Computed values

When Ga(Sn) (4-fold site) in Sn₅C₃ (#215) (on 1 of 20 sublattice sites) is calculated with optB88-vdW, the substitutional energy is -0.58 eV.

When the (111) cubic SrF₂ surface (#225) (film thickness 6.6 Å) is calculated with HSE06@PBE, the theoretical Eg^dir is 8.417 eV.

When neutral V(Zn) (site 3 of 5) in Mg₂Zn₅O₇ (#160) (42 atoms/cell) is calculated with r²SCAN, the mean outward relaxation of the nearest neighbours around the defect is 0.221 Å and the max. displacement of host atoms is 0.239 Å.

We ran PBE+D3 on neutral In(Zn) in InGaZnO₄ (#160) (28-atom supercell, referenced to the pure elements) (remark: doubtful: it includes the strain energy of another functional's geometry) and found that its ΔEf is 1.22 eV.

We ran r²SCAN on PtCu2Al2 (C2/m) and found that its enthalpy of formation is -0.53 eV atom⁻¹.

When the (100) KLaPdO₃ surface (#12) (film thickness 19.6 Å) is calculated with GGA-PBE, the mean nearest-neighbour distance is 2.229 Å, the z_max − z_min of the slab's atomic positions is 17.28 Å and the shortest nearest-neighbor distance is 2.015 Å.

When OsO2 (P42/mnm) is calculated with GGA-PBEsol, the V/N is 10.6 Å³/atom. Experimentally, it has a volume of 10.75 Å³/atom (diffraction).

When neutral Liᵢ in ZnGeAs₂ (#160) (28-atom supercell, referenced to the pure elements) is calculated with PET-OMAD-S (machine-learned potential), the ΔEf is -0.94 eV.

We ran PET-OMat-S (machine-learned potential) on the (010) AlGa₃N₄ surface (#8) (film thickness 4.7 Å) and found that its surface energy σ is 1.88 J m⁻².

When the (110) surface of Ni3Sn4 (C2/m) (3.9 Å film) is calculated with GGA-PBE, the electron work function is 4.34 eV.

When the (100) IrPtGe₂ surface (#31) (film thickness 3.7 Å) is calculated with rev-vdW-DF2, the density of electronic states g(E) within roughly 0.4 eV on either side of the Fermi level is 0.679 states/eV per atom.

We ran GGA-PBEsol on the (110) Ba₂YNbO₆ surface (#225) (film thickness 11.9 Å) and found that its surface energy σ is 1.27 J m⁻².